DFT results

Formula & Space group & System & Theory & Result & lab value \\
\hline
FeI3 & C2/m & - & r²SCAN+rVV10 & atomic volume 41.8 Å3/atom & - \\
K4Tc2NCl9 & P4/mmm & - & r²SCAN+rVV10 & formation enthalpy -1.65 eV atom⁻¹ & - \\
PbTeS3 & Pnma & start: r²SCAN & G0W0@r²SCAN & smallest vertical quasi-particle gap at the G₀W₀ level with an r²SCAN reference 1.04 eV; smallest vertical gap minus band gap by single-shot GW on r2SCAN orbitals 0.07 eV & - \\
Ag$_{2}$HgSnS$_{4}$ & I$\bar{4}$ & - & PBEsol, harmonic & lowest Γ-point optical phonon frequency (PBEsol, negative if imaginary) 27 cm-1; highest zone-centre vibrational frequency in PBEsol neglecting LO–TO splitting 317 cm-1; minimum phonon wavenumber over wave vectors that double the unit cell (DFT-PBEsol, negative when imaginary) 24 cm-1; largest imaginary phonon frequency from PBEsol (shown as negative, 0 if none) 0 cm-1; maximum phonon frequency (PBEsol) 338 cm-1; average phonon wavenumber in GGA-PBEsol 162 cm-1 & - \\
NaGd$_{2}$O$_{2}$F$_{3}$ & R3m & - & DFT-PBE & calculated density 6.07 g/cc; decomposition energy ΔE$_{d}$ (compound minus competing phases) 54 meV per atom; cohesive energy E$_{c}$ 5.74 eV atom⁻¹ & - \\
Cu(NO3)2 & C2/c & - & DFT-PBEsol & bandwidth W of the frontier d states 1.33 eV; largest hopping integral in the frontier d bands 0.158 eV; energy spread of the frontier d-orbital levels 0.00 eV & - \\
BaAg$_{2}$C$_{3}$S$_{2}$ & R$\bar{3}$m & - & r²SCAN+rVV10 & calculated density 5.17 g/cc; decomposition energy ΔE$_{d}$ (compound minus competing phases) 53 meV per atom; cohesive energy E$_{c}$ 5.34 eV atom⁻¹; DOS at E$_{F}$ 0.00 per eV per atom & - \\
K2CuAuO2 & Imm2 & - & HSE06+D3 & net spin moment 0.00 Bohr magnetons per atom & - \\
Cu$_{3}$Mn$_{2}$O$_{6}$ & P$\bar{1}$ & - & r²SCAN+rVV10 & largest atomic magnetic moment 2.59 μB; J$_{s}$ 0.54 T; magnitude of the spin polarisation P at the Fermi energy 100 %; energetic preference for ferromagnetism over the lowest-lying alternative ordering 38.5 meV per magnetic atom & - \\
SbAs & R3m & - & r²SCAN+rVV10 & atomic volume 25.9 Å3/atom & SbAs (R-3m): volume = 25.35 Å³/atom (diffraction) \\
ThSnF$_{6}$ & P3 & compare: mixture & DFT-PBE & PBE band gap 4.48 eV & - \\
MgZrN$_{2}$ & P4/mmm & - & DFT-r2SCAN & formation enthalpy -1.53 eV atom⁻¹ & - \\
LaY$_{3}$O$_{6}$ & R3 & - & DFT-HSE06 & calculated direct gap E$_{g}$^dir 5.99 eV & - \\
LiScF4 & P2/c & - & DFT-r2SCAN & calculated density 3.16 g/cc; cohesive energy E$_{c}$ 5.40 eV atom⁻¹ & - \\
CsYCdTe$_{3}$ & R3m & compare: structure & RPBE & RPBE band gap 1.37 eV & - \\
BaCuSi2P3 & P21/m & - & DFT-r2SCAN & formation enthalpy -0.58 eV atom⁻¹ & - \\